anti-CdI2-type dititanium oxide (P-3m1); DFT (PBEsol); volume: 11.9 Å³/atom
orthorhombic tridymite (silica) (C222₁), -0.8% uniaxial deformation along [100]; DFT (PBEsol) (remark: without LO-TO splitting); highest optical phonon frequency at Γ: 1233 cm⁻¹; vs observed: unstrained SiO2 (rutile (stishovite), P42/mnm): highest zone-centre phonon 967 cm⁻¹ (Raman scattering)
ZnCd₅S₃Se₃ (R3); MACE-MPA-0 (machine-learned potential); bulk elastic modulus: 46 GPa
AlCoMn₂ (F-43m), -1.5% (110) biaxial strain; r2SCAN+rVV10 (remark: doubtful: the run may have ended in a false, metastable or unconverged electronic or spin state); maximum site-projected spin moment: 3.634 Bohr magnetons
AlGa₃La (I4mm); DFT (r2SCAN); theoretical density: 6.015 g/cm3; mean NN distance: 2.706 Å; unit-cell parameter a: 4.519 Å; lattice constant c: 10.14 Å; La-site bond length averaged over the 16 nearest neighbours: 3.413 Å
Zr₃Si₃N₈ (R-3m); DFT (r2SCAN); volume: 10.9 Å³/atom
ordered In₀.₅Al₀.₅Se (R3m); DFT (r2SCAN); formation energy: -0.71 eV/atom
AuAgY₂Sr₂Se₆ (Amm2); hybrid DFT (HSE06); volume: 25.6 Å³/atom
SrZrCu2Zn2 (P-3m1); DFT (r2SCAN); theoretical density: 6.093 g/cm3; mean NN distance: 2.711 Å; unit-cell parameter a: 4.352 Å; lattice constant c: 7.257 Å; Cu-site bond length averaged over the 7 nearest neighbours: 2.664 Å
Ga7P4Sb3 (R3m); DFT (PBEsol); volume: 23.6 Å³/atom
SnAgSb (F-43m), +1.5% uniaxial deformation along [001]; HISS+SOC; calculated band gap: 0.00 eV
BSiPN₄ (R3); DFT (PBEsol); bulk elastic modulus: 214 GPa
Mg₃PCl₃ (Pm-3m); DFT (PBEsol); static dielectric constant ε_0: 14.2
LiNbO3-type magnesium metasilicate; MVS; average electron effective mass: 0.43 m_e
Al₂ZnTi₃ (Cmmm); TM; N(E) within ~0.2 eV of E_F: 0.928 states/eV per atom
SnCd₃Te₄ (I-42m); PET-OMat-S (machine-learned potential) (remark: doubtful: the cell is unstable against strain in DFT); C44: 6.17 GPa; Voigt-Reuss-Hill Poisson ratio ν_VRH: 0.404; v_L (polycrystal): 2.813 km/s; polycrystalline transverse sound velocity: 1.130 km/s; Debye temperature from elastic constants: 112.3 K